HfMoCN (P3m1, no. 156) / r²SCAN / a: 2.992 angstrom / cell length c: 5.757 angstrom
CuP$_{2}$ (P2$_{1}$/c, no. 14) / GGA-PBEsol / a: 5.740 angstrom / b lattice parameter: 4.763 angstrom / cell length c: 7.426 angstrom; vs observed: a = 5.8, b = 4.806, c = 7.526 Å (X-ray diffraction, on the paper's own axes)
Mo$_{6}$C$_{5}$ (C2/m, no. 12) / GGA-PBE / a: 5.356 angstrom / b lattice parameter: 9.334 angstrom / cell length c: 5.313 angstrom / density: 8.442 g/cm^3 / average nearest-neighbor distance: 2.077 angstrom / interaxial angle β in the conventional cell: 109.7 degrees
Zr2O2TeS (P21), Br substituting for S, 1 in 4 / GGA-PBE / a: 5.946 angstrom / b lattice parameter: 5.929 angstrom / cell length c: 5.970 angstrom / average nearest-neighbor distance at the doped site: 2.757 angstrom / relative change in volume per atom: 1.051 %
Ga$_{4}$PAs$_{2}$Sb (R3m, no. 160), germanium substitutional on antimony, sublattice concentration 1/4 / GGA-PBEsol / a: 4.006 angstrom / cell length c: 39.72 angstrom / average of the 4 shortest interatomic distances from the doping site: 2.414 angstrom / relative change in volume per atom: -1.871 %
1T-TiS$_{2}$ (P-3m1, no. 164), scandium substitutional on titanium, +3% equibiaxial strain parallel to (0001), Sc doping level 11.1% / PBE+D3(BJ) / a: 3.458 angstrom / cell length c: 5.425 angstrom / average of the 6 shortest interatomic distances from the doping site: 2.530 angstrom / relative change in volume per atom: -0.433 %
Na$_{2}$TaNbO$_{6}$ (R-3, no. 148) / GGA-PBE / a: 5.549 angstrom / cell length c: 13.72 angstrom / density: 5.662 g/cm^3 / average nearest-neighbor distance: 2.085 angstrom / minimum nearest-neighbour distance: 1.994 angstrom
CdZnTe$_{2}$ (P3m1, no. 156) / GGA-PBEsol / a: 4.417 angstrom / cell length c: 22.00 angstrom
CoNiB$_{2}$ (C2/m, no. 12), manganese substitutional on nickel, sublattice concentration 1/6 / GGA-PBEsol / a: 7.213 angstrom / b lattice parameter: 2.864 angstrom / cell length c: 5.973 angstrom / average of the 7 shortest interatomic distances from the doping site: 2.090 angstrom / relative change in volume per atom: 0.038 %
Na$_{2}$PS$_{3}$ (C2/m, no. 12) / r²SCAN / a: 6.749 angstrom / b lattice parameter: 11.21 angstrom / cell length c: 7.527 angstrom; vs observed: a = 6.761, b = 11.233, c = 7.549 Å (single crystal, 298 K, single-crystal X-ray diffraction, on the paper's own axes)
hcp Cu / r²SCAN / a: 2.534 angstrom / cell length c: 4.136 angstrom
TaS2, sheet / GGA-PBEsol / a: 3.295 angstrom / average nearest-neighbor distance: 2.459 angstrom / geometric thickness (center to center of the outermost atoms): 3.117 angstrom / S–neighbour distance averaged over the 3 closest atoms: 2.459 angstrom
Ga5As4Sb (Cm) / GGA-PBEsol / a: 13.48 angstrom / b lattice parameter: 4.074 angstrom / cell length c: 9.957 angstrom / density: 5.378 g/cm^3 / average nearest-neighbor distance: 2.467 angstrom / interaxial angle β in the conventional cell: 119.6 degrees
NiO (R-3m, no. 166), lithium substitutional on nickel, sublattice concentration 1/14 / GGA-PBEsol / a: 2.909 angstrom / cell length c: 7.092 angstrom / average of the 6 shortest interatomic distances from the doping site: 2.132 angstrom / relative change in volume per atom: -0.924 %
ZnSiN$_{2}$ (R-3m, no. 166), aluminum substitutional on zinc, sublattice concentration 1/7 / GGA-PBEsol / a: 2.837 angstrom / cell length c: 14.78 angstrom / average of the 6 shortest interatomic distances from the doping site: 2.114 angstrom / relative change in volume per atom: 0.391 %
Mo$_{4}$S$_{7}$Se (P3m1, no. 156) / PBE+D3(BJ) / a: 3.164 angstrom / cell length c: 24.33 angstrom
NiAs-type ZrTe (P63/mmc) / GGA-PBEsol / a: 3.690 angstrom / cell length c: 7.864 angstrom / density: 7.835 g/cm^3 / average nearest-neighbor distance: 2.899 angstrom / minimum nearest-neighbour distance: 2.899 angstrom; vs observed: a = 3.953, c = 6.647 Å (NiAs type, 298 K)
C1b MnPtSb, lead substitutional on antimony, sublattice concentration 1/8 / GGA-PBE / a: 6.240 angstrom / average of the 4 shortest interatomic distances from the doping site: 2.776 angstrom / relative change in volume per atom: 0.612 %
MgSiO3 (C2/m), Cl substituting for O (site 2 of 3), 1 in 18 / DFT-LDA / a: 12.78 angstrom / b lattice parameter: 2.964 angstrom / cell length c: 5.562 angstrom / average nearest-neighbor distance at the doped site: 2.316 angstrom / relative change in volume per atom: 6.427 %
Cd$_{3}$In (Immm, no. 71) / GGA-PBEsol / a: 2.909 angstrom / b lattice parameter: 5.526 angstrom / cell length c: 11.09 angstrom / density: 8.423 g/cm^3 / average nearest-neighbor distance: 2.909 angstrom / minimum nearest-neighbour distance: 2.909 angstrom
cinnabar HgTe (P3121) / GGA-PBEsol / a: 4.513 angstrom / cell length c: 10.19 angstrom
C15 TiCo$_{2}$ / GGA-PBEsol / a: 6.544 angstrom; vs observed: a = 6.704 Å (MgCu2 type (C15), Ti-rich side, X-ray diffraction)
WMoS$_{4}$, vanadium substitutional on tungsten in a sheet, sublattice concentration 1/6 / GGA-PBE / a: 3.189 angstrom / b lattice parameter: 5.524 angstrom / geometric thickness (center to center of the outermost atoms): 3.131 angstrom / average of the 6 shortest interatomic distances from the doping site: 2.369 angstrom / relative change in area per atom: 0.199 %
orthorhombic BaCl$_{2}$ / GGA-PBEsol / a: 7.773 angstrom / b lattice parameter: 4.682 angstrom / cell length c: 9.359 angstrom; vs observed: a = 7.878, b = 4.736, c = 9.436 Å (polycrystal, 295 K, X-ray diffraction, on the paper's own axes)